DFT results

crystal & symmetry & method & cell volume per atom [Å^3/atom] & measured \\
\hline
NaCl-type lanthanum monosulfide & - & PBEsol & 24.4 & volume = 24.24 Å³/atom (diffraction) \\
NbW7 & #229 & MACE-MPA-0 (machine-learned potential) & 16.3 & - \\
TaTi & #166 & LDA & 16.9 & - \\
Al4Ni3 & #8 & PBEsol & 12.9 & - \\